First-principles data

## B2AsSb in R3m, rhombohedral, +3% axial strain along [0001] at fixed cross-section
DFT (PBEsol) results
effective mass of electrons: 0.30 m0

## Ti-W-Ru compound Ti2WRu3 in P4/mmm, tetragonal
PET-OMat-S (machine-learned potential) results
minimum optical phonon frequency ω_min at the Γ point (imaginary modes negative): 100.1 cm⁻¹

## copper gallium sulfide (CuGaS2) in R-3m, rhombohedral
DFT (PBEsol) results
c13: 48.94 GPa
c33: 294.4 GPa
c44: 4.35 GPa
Poisson's ratio (Voigt–Reuss–Hill average): 0.385

## 3R-CuYO2
PBEsol+U results
theoretical energy band gap: 2.85 eV
measured: CuYO2 (phase not stated): optical gap = 3.5 eV

## Ga2AlN3 in P3m1
rSCAN results
theoretical energy band gap: 2.95 eV
measured: Ga2AlN3 (alloy, P63mc): band gap = 4.09 eV (film, photoluminescence peak)

## rock salt tantalum carbide, -1.6% (001) biaxial strain
DFT (PBEsol) results
volumetric mass density: 15.03 g/cm3
mean nearest-neighbour (NN) spacing: 2.184 angstrom
minimum first-shell coordination distance d_min of C: 2.184 angstrom
distance from C to its farthest first-shell neighbor: 2.234 angstrom
strain component in the direction normal to (001): 0.630 %
measured: unstrained TaC (face-centred cubic, Fm-3m): density = 14.3 g/cm³

## hcp cadmium, +1.5% (10-10) biaxial strain, out-of-plane dimension fixed
DFT (r2SCAN) results
remark: doubtful
N(E) within ~0.2 eV of E_F: 0.228 states/eV per atom
strain-induced change in total energy: 3.336 meV/atom

## zirconium silicate (ZrSiO4) in I41/amd, tetragonal
DFT (LDA) results
bulk modulus B: 236 GPa
measured: bulk modulus = 224.5 GPa (single crystal, isothermal)

## zinc selenide (ZnSe), +0.8% (001) biaxial strain
DFT (PBE) results
average volume per atom: 23.7 Å³/atom
measured: unstrained ZnSe (F-43m): volume = 22.76 Å³/atom (diffraction)

## magnesium antimonide (Mg3Sb2) in P-3m1, trigonal, -1.5% (0001) biaxial strain
SevenNet-l3i5+D3(BJ) (machine-learned potential) results
average volume per atom: 25.0 Å³/atom
measured: unstrained Mg3Sb2 (P-3m1): volume = 26.18 Å³/atom (diffraction)

## scandium gallium nitride ScGaN2 in R-3m, rhombohedral, constrained to the ScInN2 lattice
r²SCAN+rVV10 results
effective mass of electrons: 0.57 m0

## HfTiN in Pmn21
DFT (r2SCAN) results
bulk modulus B: 202 GPa